## Pb3SnTi2O9 (space group Cm)
GGA-PBEsol results
mean atomic volume: 13 Å³/atom

## monoclinic Ge₃Ni₄Si (space group P2₁/m, no. 11), +0.8% biaxial strain parallel to (010)
PET-OMat-S (machine-learned potential) results
mean atomic volume: 13 Å³/atom

## hexagonal C₆MoNbW₄ (space group P6̄m2, no. 187), -3% biaxial strain parallel to (0001)
PET-MAD-S 1.6 (machine-learned potential) results
mean atomic volume: 10 Å³/atom

## trigonal As₃Ga₂In₂P (space group P3m1, no. 156)
GGA-PBEsol results
mean atomic volume: 25 Å³/atom

## rhombohedral Al₂AuCoIn₂ (space group R3̄m, no. 166)
MACE-MPA-0 (machine-learned potential) results
mean atomic volume: 20 Å³/atom

## monoclinic Al₃As₃Ga₄N₄ (space group Cm, no. 8)
PBE+D4 results
mean atomic volume: 15 Å³/atom

## trigonal C₈Si₅Zr₃ (space group P3m1, no. 156), +1% [0001] uniaxial strain
GGA-PBE results
mean atomic volume: 13 Å³/atom

## orthorhombic perovskite NbO₃Rb
GGA-PBE results
mean atomic volume: 15 Å³/atom
measured: volume = 13.63 Å³/atom (300 K, diffraction)